First-principles data

C₁₆H₂₀CuN₄O₆ (space group P1̄, #2) by r2SCAN+rVV10 → saturation magnetisation μ_0M_s 0.028 T
potassium chromium(III) sulfate (KCr(SO₄)₂) (space group P3̄, #147) by r2SCAN+U → saturation magnetisation μ_0M_s 0.22 T; vs experimental value: saturation moment per atom = 0.25 μB (powder, 1.8 K, magnetisation against field)
CsYPuBr₆ (space group P3̄1c, #163) by r2SCAN+rVV10 → saturation magnetisation μ_0M_s 0.19 T
HgTiVI6 (space group P312) by r2SCAN+U+rVV10 → saturation magnetisation μ_0M_s 0.099 T
Cs₁₂O₃Cl₅ (space group P6̄2m, #189) by r2SCAN+rVV10 → saturation magnetisation μ_0M_s 0.012 T, spin polarisation at the Fermi level 53 %
CrNiIr₂ (space group P4/mmm, #123) by r²SCAN → saturation magnetisation μ_0M_s 0.35 T, spin polarisation at the Fermi level 37 %
Mn3Ir (space group Pmmn) by r²SCAN → saturation magnetisation μ_0M_s 0.80 T, spin polarisation at the Fermi level -31 %
ScTi2W (space group P4/mmm) by r²SCAN → saturation magnetisation μ_0M_s 0.24 T, spin polarisation at the Fermi level 40 %